DFT results

r2SCAN meta-GGA predicts that Ta2Ti3Mn (space group R-3m) has a V/N of 16 Å³ per atom.
PET-OMat-S (machine-learned potential) predicts that Ba6PtAg (space group Amm2) has a formation enthalpy of -0.3 eV atom⁻¹.
DD-RSH-CAM gives Tl3TaS4 (space group I-43m) a calculated VBM–CBM gap of 3.6 eV. Experiment gives Tl3TaS4 (I-43m) a band gap of 2.7 eV (optical absorption edge).
MS2 gives Ti3TaO (space group Pm-3m) (remark: doubtful: it includes the strain energy of another functional's geometry) a formation enthalpy of -1.1 eV atom⁻¹.